First-principles data

HISS+SOC run on ordered PbSe0.5Te0.5(100) surface in I4_1/amd, tetragonal, slab thickness = 12.6 Å finished: computed band gap = 1.1 eV [lab value: bulk PbSe0.5Te0.5 (alloy, Fm-3m): band gap 0.3 eV (300 K, optical gap)]
HSE run on Cl3FH2Na6 in Cm, monoclinic finished: mean interatomic distance between fluorine and its 6 nearest neighbouring atoms = 2.496 Å, mean interatomic distance between chlorine and its 6 nearest neighbouring atoms = 2.750 Å
r²SCAN run on intermetallic Sr2Ca2Au in C2/m, monoclinic finished: average DOS within approximately ±0.4 eV of the Fermi level = 0.993 states/eV per atom
HSE run on yttrium platinum silicide (YPt2Si) in Pnma, orthorhombic, (100) surface, slab thickness = 3.6 Å (remark: doubtful: it includes the strain energy of another functional's geometry) finished: surface energy γ = 1.7 J/m²